{"compound": "orthorhombic KO3Cl", "space_group": "Pnma", "method": "GGA-PBEsol", "static permittivity": 5.1, "measured": "KO3Cl (P21/m): static permittivity = 5.1 (295 K, dielectric measurement at 2 MHz)"}
{"compound": "InGa3As4", "space_group": "P-43m", "method": "r²SCAN", "lattice constant a [Å]": 5.779, "density [g/cm³]": 5.366, "mean distance to the nearest neighbour [Å]": 2.488}
{"compound": "rhombohedral Cd5SeTe4", "space_group": "R3m", "system": "(0001) in-plane biaxial strain of -1.6%", "method": "GGA-PBEsol", "energy relative to the unstrained cell [meV/atom]": 4.360, "mean in-plane stress, positive in tension [GPa]": -1.222}
{"compound": "monoclinic AuAlSb4O12", "space_group": "P2/m", "system": "(010) in-plane biaxial strain of +1.6%", "method": "GGA-PBE", "energy relative to the unstrained cell [meV/atom]": 3.139, "mean in-plane stress, positive in tension [GPa]": 2.478}
{"compound": "trigonal LaYO3", "space_group": "P3m1", "method": "GGA-PBE", "calculated band gap [eV]": 4.04}
{"compound": "cubic Li2CuAs", "space_group": "Fm-3m", "system": "in the Li2CuSb lattice", "method": "GGA-PBEsol", "calculated band gap [eV]": 0.00}
{"compound": "Ni3Pt", "space_group": "Pm-3m", "system": "on the lattice of Ni3Fe", "method": "PET-OMat-S (machine-learned potential)", "bulk modulus [GPa]": 315}
{"compound": "tetragonal SrHfO3", "system": "(001) in-plane biaxial strain of +4.5%", "method": "PET-OMat-S (machine-learned potential)", "energy relative to the unstrained cell [meV/atom]": 48.23, "mean in-plane stress, positive in tension [GPa]": 11.53}
{"compound": "tetragonal Ca2Cd6SiGe", "space_group": "P4mm", "system": "uniaxial strain ∥ [001]: -2.4%", "method": "GGA-PBEsol", "volume [Å³/atom]": 22.8}
{"compound": "wurtzite GaSb", "space_group": "P63mc", "system": "-1.2% uniaxial strain along [11-20]", "method": "SevenNet-l3i5 (machine-learned potential)", "volume [Å³/atom]": 29.6}
{"compound": "monoclinic Cs2SnSe3", "space_group": "C2/m", "method": "GGA-PBEsol", "volume [Å³/atom]": 39.3, "measured": "volume = 41.20 Å³/atom (diffraction)"}
{"compound": "rhombohedral BiFeO3", "space_group": "R3c", "system": "-0.5% uniaxial strain along [11-20]", "method": "GGA-PBE", "remark": "not the ground state", "lattice constant a [Å]": 5.574, "lattice constant c [Å]": 13.89, "density [g/cm³]": 8.373, "mean distance to the nearest neighbour [Å]": 2.057, "shortest distance from Bi to its first shell of neighbours [Å]": 2.355, "longest distance from Bi to its first shell of neighbours [Å]": 2.479, "measured": "unstrained BiFeO3 (R3c): density = 8.37 g/cm³; unstrained BiFeO3 (R3c): a = 5.579, c = 13.869 Å (298 K, diffraction)"}
{"compound": "GaAlSb2", "space_group": "R3m", "method": "HSE06@PBE", "calculated smallest direct gap [eV]": 0.893}
{"compound": "tetragonal Ag2Cu2PF", "space_group": "P4mm", "method": "r²SCAN", "volume [Å³/atom]": 15.6}
{"compound": "orthorhombic SnWO5", "space_group": "Pmn21", "system": "-4.5% biaxial strain in (010), no Poisson relaxation", "method": "r²SCAN", "remark": "doubtful", "energy relative to the unstrained cell [meV/atom]": 91.85}
{"compound": "trigonal Se", "system": "-3.6% biaxial strain in (10-10), no Poisson relaxation", "method": "PBE+D3(BJ)", "remark": "doubtful", "mean electronic relative permittivity": 27.05, "measured": "unstrained Se (P3121): electronic permittivity = 8 (in the basal plane, 298 K, crystalline)"}
{"compound": "rhombohedral PdNi", "space_group": "R-3m", "system": "(0001) in-plane biaxial strain of -1%", "method": "DFT-LDA", "net moment [μB/atom]": 0.49}
{"compound": "monoclinic PtAg3", "space_group": "P2/m", "method": "GGA-PBE", "volume [Å³/atom]": 17.2}
{"compound": "MgO", "system": "at p = 9 GPa", "method": "r²SCAN", "lattice constant a [Å]": 4.129, "density [g/cm³]": 3.803, "mean distance to the nearest neighbour [Å]": 2.064, "shortest distance from O to its first shell of neighbours [Å]": 2.064, "longest distance from O to its first shell of neighbours [Å]": 2.064, "change in volume [%]": -4.636, "measured": "MgO (periclase, Fm-3m) at ambient pressure: density = 3.6 g/cm³ (298 K); MgO (rock-salt, Fm-3m) at ambient pressure: a = 4.21 Å (298 K)"}
{"compound": "Rb2Ni3ZrF12", "space_group": "R-3m", "method": "r²SCAN", "net moment [μB/atom]": 0.11}
{"compound": "low quartz (SiO2)", "system": "uniaxial strain ∥ [0001]: +3%", "method": "non-SCC DFTB (tight binding)", "volume [Å³/atom]": 12.7, "measured": "unstrained SiO2 (P3121): volume = 12.58 Å³/atom (diffraction)"}
{"compound": "cubic SrHfS3", "space_group": "Pm-3m", "method": "GGA-PBEsol", "hole mass (harmonic mean over directions) [m_e]": 0.569, "shear modulus (Hill average) [GPa]": 40.30, "Young's modulus (Hill average) [GPa]": 104.0, "elastic constant C11 [GPa]": 172.0, "elastic constant C12 [GPa]": 37.58}
{"compound": "half-Heusler HfNiSi", "system": "uniaxial strain ∥ [001]: +1.5%", "method": "optB86b-vdW", "lowest optical phonon at the zone centre (negative if imaginary) [cm⁻¹]": 235.5}
{"compound": "orthorhombic Na2FeO3", "space_group": "Cmc21", "system": "(001) in-plane biaxial strain of -0.5%", "method": "LDA+U", "largest spin moment on one atom [μB]": 3.193, "energy relative to the unstrained cell [meV/atom]": 0.240, "mean in-plane stress, positive in tension [GPa]": -0.558}